First-principles data

Calculations on zinc-blende SiC (under uniaxial strain of +1% in the [001] direction) with PBE yield an average volume per atom of 10.6 Å^3/atom. In experiments on unstrained SiC (F-43m), the volume is 10.35 Å³/atom (diffraction).
With PBEsol, we obtain for RuAl [P3m1] a density of states within about 0.2 eV of the Fermi energy of 0.598 states/eV per atom, a ⟨vF⟩ of 3.621 10⁵ m/s, a ħω_p (directional average) of 4.115 eV, an in-plane Drude plasma frequency of 4.508 eV, a Drude plasma frequency for light polarized along c of 3.187 eV and a product of resistivity and electron mean free path, averaged over directions of 13.04 10⁻¹⁶ Ω m².
Calculations on HfZr2AlN4 [I-4m2] with PBEsol (remark: without LO-TO splitting) yield a highest phonon wavenumber at q = 0 (without LO–TO splitting) of 641 cm-1.
Calculations on Ru2GeSi [P4/mmm] with MACE-MPA-0 (machine-learned potential) (remark: without LO-TO splitting) yield a highest phonon wavenumber at q = 0 (without LO–TO splitting) of 352 cm-1.
With r2SCAN, we obtain for B2 ZnAu (under an applied pressure of 10 GPa) (remark: without LO-TO splitting) a highest phonon wavenumber at q = 0 (without LO–TO splitting) of 165 cm-1.
Calculations on RhNaK2F6 [#225] with GW (G₀W₀@PBE) yield a calculated minimum direct band gap of 5.856 eV.
Calculations on AlAs (under an applied pressure of 2 GPa) with PBEsol yield an average volume per atom of 22.3 Å^3/atom. When AlAs (F-43m) at ambient pressure is measured, the volume is 22.67 Å³/atom (diffraction).
With PET-OMat-S+D3(BJ) (machine-learned potential), we obtain for Al2ZnS4 [#227] an average lattice thermal conductivity at 300 K of 13.08 W/m·K and a direction-averaged lattice contribution to the thermal conductivity at 300 K with every element isotopically pure of 13.32 W/m·K.
Calculations on TiBr2 [#225] with CHGNet 0.3.0 (machine-learned potential) yield an average volume per atom of 25.3 Å^3/atom.
Calculations on hexagonal La2O3 [P-3m1] with PBE0@PBE yield a calculated minimum direct band gap of 6.576 eV. As measured, La2O3 (C-form, Ia-3) has an optical gap of 5.6 eV (film, onset of strong absorption, UV absorption edge).
With PBEsol, we obtain for VTi2B6 [#166] an average volume per atom of 8.1 Å^3/atom.
With PET-OMAD-S (machine-learned potential), we obtain for C [#227] an empirically estimated Vickers hardness of 71.13 GPa, a polycrystalline longitudinal elastic wave velocity vl of 17.21 km s⁻¹, a speed of sound (shear waves, polycrystal) of 11.51 km s⁻¹ and a Debye temperature from elastic wave velocities of 2108 K. In experiments on C (Fd-3m), the microindentation hardness is 100 GPa (diamond), the longitudinal speed of sound is 17.5 km/s (diamond), the transverse speed of sound is 12.8 km/s (diamond) and the Debye temperature is 2240 K (diamond, 0 K).
Calculations on δ′-NbN with PBEsol yield a ρ(300 K) of 14.8 micro-ohm cm. Experiment gives NbN (phase not stated) a resistivity of 78 μΩ cm.
Calculations on MoTiN2 [R3m] (on the lattice of HfTiN2) with PBEsol yield a density of states within about 0.2 eV of the Fermi energy of 0.620 states/eV per atom, a ⟨vF⟩ of 3.015 10⁵ m/s, a ħω_p (directional average) of 3.619 eV, an in-plane Drude plasma frequency of 3.734 eV, a Drude plasma frequency for light polarized along c of 3.378 eV and a product of resistivity and electron mean free path, averaged over directions of 13.76 10⁻¹⁶ Ω m².
Calculations on GeSiC2 [R3m] (+1.6% biaxial strain in the (0001) plane) with PBE yield an average volume per atom of 12.3 Å^3/atom.
With PBEsol, we obtain for TiW3 [P4/mmm] a density of states within about 0.2 eV of the Fermi energy of 0.679 states/eV per atom, a ⟨vF⟩ of 6.072 10⁵ m/s, a ħω_p (directional average) of 7.214 eV, an in-plane Drude plasma frequency of 7.355 eV, a Drude plasma frequency for light polarized along c of 6.923 eV and a product of resistivity and electron mean free path, averaged over directions of 6.922 10⁻¹⁶ Ω m².
With LAK, we obtain for AlB2N2P [#156] an average volume per atom of 9.7 Å^3/atom.
With PBE, we obtain for ordered Mo0.5W0.5C [#164] a density of states within about 0.2 eV of the Fermi energy of 0.329 states/eV per atom.
With r2SCAN, we obtain for ordered AlAs0.5Sb0.5 [#115] (under an applied pressure of 2 GPa) an average volume per atom of 25.3 Å^3/atom.
With PBEsol, we obtain for HfRuNiSi2 [I-4m2] a ΔEf of -0.77 eV atom⁻¹.
Calculations on HfGeO4 [#88] with HSE06@PBE yield a calculated minimum direct band gap of 6.321 eV.
With PBE, we obtain for fluorite-type LaH2 [#225] (-1.5% equibiaxial strain in (001)) a Drude plasma frequency for light polarized along c of 3.831 eV, a product of resistivity and electron mean free path, averaged over directions of 17.09 10⁻¹⁶ Ω m², an in-plane ρλ product of 16.75 10⁻¹⁶ Ω m² and a ρ0λ along c of 17.81 10⁻¹⁶ Ω m². In the lab, LaH2 (Fm-3m) shows a plasma energy of 3.88 eV (film, ellipsometry).
With r2SCAN, we obtain for L10 AlTi (under an applied pressure of 10 GPa) a lowest ω_opt(Γ) (< 0 if imaginary) of 305.6 cm-1, a phonon-limited in-plane resistivity ρab at 300 K of 12.52 micro-ohm cm, a ρph(300 K) along c of 22.72 micro-ohm cm, a dimensionless electron–phonon coupling λel-ph of 0.380 and an electron mean free path λ (300 K) of 6.764 nm. Experiment gives AlTi (phase not stated) at ambient pressure a resistivity of 48.5 μΩ cm (fused sample).
With PET-OMat-S+D3(BJ) (machine-learned potential), we obtain for ceria (CeO2) [Fm-3m] (+1.5% biaxial strain in the (001) plane) an average volume per atom of 13.6 Å^3/atom. Experimentally, unstrained CeO2 (Fm-3m) has a volume of 13.18 Å³/atom (298 K, diffraction).
With PBEsol, we obtain for HgF2 [Fm-3m] an isotropic Poisson ratio (VRH) of 0.435, a polycrystalline longitudinal elastic wave velocity vl of 3.597 km s⁻¹ and a Debye temperature from elastic wave velocities of 170.7 K.
Calculations on WC-type MoP with PBEsol yield a phonon-limited in-plane resistivity ρab at 300 K of 11.49 micro-ohm cm, a ρph(300 K) along c of 8.297 micro-ohm cm, a dimensionless electron–phonon coupling λel-ph of 0.266, an electron mean free path λ (300 K) of 11.23 nm and a lowest ω_opt(Γ) (< 0 if imaginary) of 409.9 cm-1.
Calculations on TaWC2 [#156] with r2SCAN yield an average volume per atom of 13.3 Å^3/atom.
With PBE0@PBE, we obtain for BiK2Cs [#225] (lattice fixed to that of CsK2Sb) a calculated minimum direct band gap of 1.711 eV.
With PBEsol, we obtain for AlB2-type YB2 [P6/mmm] a density of states within about 0.2 eV of the Fermi energy of 0.331 states/eV per atom, a ⟨vF⟩ of 5.991 10⁵ m/s, a ħω_p (directional average) of 5.284 eV, an in-plane Drude plasma frequency of 5.499 eV, a Drude plasma frequency for light polarized along c of 4.825 eV and a product of resistivity and electron mean free path, averaged over directions of 11.18 10⁻¹⁶ Ω m².
Calculations on PtRhIr2 [#99] with PET-MAD-S 1.6 (machine-learned potential) yield a Hill shear modulus of 145.1 GPa, an isotropic Young's modulus in the Voigt–Reuss–Hill (VRH) scheme of 366.6 GPa, an elastic constant C11 of 473.7 GPa, an elastic constant C12 of 133.3 GPa, an elastic constant C13 of 174.6 GPa and an elastic constant C33 of 415.4 GPa.
Calculations on kotulskite (PdTe) with AM05 (remark: doubtful) yield a ⟨vF⟩ of 5.128 10⁵ m/s.
Calculations on SnN3 [#166] with r2SCAN yield a ΔEf of 0.91 eV atom⁻¹.